DFT results

When Tl2Cu2SnTe4 in Fmm2, orthorhombic is calculated with HSE06 with spin-orbit coupling where it matters, averaged at 300 K, over all directions, the avg. mh* at the HSE06 level is 0.51 m0.

We ran r2SCAN meta-GGA on Ba7Al4Ge9 in Fmm2, orthorhombic and found that its theoretical density is 4.91 g/cc, its signed distance to the hull of all other phases (positive above) is 2 meV atom⁻¹, its cohesive energy is 3.80 eV/atom and its DOS(EF) is 0.37 per eV per atom.

We ran r2SCAN meta-GGA on Pd4Au3In in I4/mmm, tetragonal and found that its net magnetic moment μ is 0.00 μ_B/atom.

When Sm2Pd5Cu5 in Pmmm, orthorhombic is calculated with r2SCAN meta-GGA, the volume is 16.3 Å3/atom.

When the (10-14) surface of HgTl2Te in R-3m, rhombohedral is calculated with r²SCAN+rVV10, the valence band maximum below the vacuum level is 4.19 eV.

When Zn2GeO4 in Pnma is calculated with r2SCAN meta-GGA, the bulk modulus B is 67 GPa. Measurements on Zn2GeO4 (R-3) find a bulk modulus of 117.8 GPa (powder, 295 K, synchrotron X-ray diffraction in a diamond anvil cell).

When YCoZn11 in C2/m, monoclinic is calculated with r²SCAN+rVV10, the shear modulus μ is 53 GPa and the Young's modulus is 135 GPa.

We ran the study of a defect (r²SCAN, against HSE06's band edges) on interstitial P in Cu2CdSnSeS3 in Cm and found that its formation energy of the defect with the Fermi level at mid-gap, under growth conditions that favour it is 2.80 eV and its formation energy of the interstitial with the Fermi level at midgap, referenced to the pure element is 2.69 eV.